Ga2Ag2Y in No. 139; PET-OMat-S (machine-learned potential); cell volume per atom: 20 A^3/atom
Rh8MoTa in No. 65, +2% biaxial strain in the (001) plane; DFT (PBEsol); cell volume per atom: 14 A^3/atom
GaPdW4S8 in No. 216; HSE12s; cell volume per atom: 18 A^3/atom
CuAu-ordered In0.5Ga0.5P in No. 115, -1.2% biaxial strain in the (001) plane; CHGNet 0.3.0 (machine-learned potential); cell volume per atom: 23 A^3/atom
PbAg7 in No. 225; GFN1-xTB (tight binding); cell volume per atom: 19 A^3/atom
ordered Ta0.75Nb0.25N in No. 44, -0.5% biaxial strain in the (010) plane; DFT (PBEsol); cell volume per atom: 11 A^3/atom
zincblende Si0.5Sn0.5, +0.75% biaxial strain in the (111) plane; PET-OMat-S (machine-learned potential); cell volume per atom: 28 A^3/atom
BiAu2Cs4P in No. 38; PET-OMat-S (machine-learned potential); cell volume per atom: 42 A^3/atom
Ga2In2STe5 in No. 8, +1.5% biaxial strain in the (100) plane; PET-OMAD-S (machine-learned potential); cell volume per atom: 32 A^3/atom
Co3VB2 in No. 191; DFT (PBEsol); cell volume per atom: 9 A^3/atom
TiSn3S8 in P3m1, -1% uniaxial strain along [1-100]; r²SCAN+D3(BJ); cell volume per atom: 22 A^3/atom
boron antimonide in No. 136; r2SCAN meta-GGA; cell volume per atom: 19 A^3/atom
V3SeS in No. 63; r²SCAN+D3(BJ); cell volume per atom: 15 A^3/atom
AlRu7 in No. 225; optB86b-vdW; cell volume per atom: 14 A^3/atom
AlGa2In3P6 in No. 6; r2SCAN meta-GGA; cell volume per atom: 23 A^3/atom
Sn2AlGaBa3 in No. 44; BEEF-vdW; cell volume per atom: 36 A^3/atom
C4F6 in No. 166, at 1.5 GPa; DFT-LDA; cell volume per atom: 11 A^3/atom
Fe7Ni3 in C2/m, +2% uniaxial strain along [001]; EAM (force field); cell volume per atom: 11 A^3/atom
CuAu-ordered Ga2PAs in P-4m2, -2% biaxial strain in the (001) plane; DFT (PBEsol); cell volume per atom: 21 A^3/atom
FeMnNbZr in No. 216; SG4; cell volume per atom: 15 A^3/atom
2H-niobium diselenide; vdW-DF3-opt2 (remark: doubtful: a label or description may not fit the structure that was computed); cell volume per atom: 22 A^3/atom; vs experiment: volume = 21.44 Å³/atom (diffraction)
TaSe5 in Cmcm; r²SCAN+D3(BJ); cell volume per atom: 25 A^3/atom
NiZr2Si3 in No. 69; DFT (PBEsol); cell volume per atom: 16 A^3/atom
SbTeSe4 in No. 15, -0.75% biaxial strain in the (001) plane; rev-vdW-DF2; cell volume per atom: 27 A^3/atom